monoclinic Ti<sub>8</sub>C<sub>2</sub>N<sub>3</sub> (C2/m), -0.75% (001) biaxial strain
functional: TM
theoretical band gap E<sub>g</sub>: 0.00 eV

Pt (Fm-3m), -3.6% uniaxial strain along [001]
functional: DFT-r2SCAN
cell volume per atom: 15.3 Å3/atom
observed: unstrained Pt (Fm-3m): volume 15.09 Å³/atom (diffraction)

trigonal Ge<sub>3</sub>TeS<sub>3</sub>Se<sub>2</sub> (P3m1)
functional: HSE06+D3(BJ)
mean density of states in a window of roughly ±0.2 eV centred on E<sub>F</sub>: 0.241 states/eV per atom

orthorhombic Pd<sub>5</sub>Ni<sub>4</sub> (Immm), under uniaxial strain of -2% in the [100] direction
functional: DFT-PBEsol
theoretical band gap E<sub>g</sub>: 0.00 eV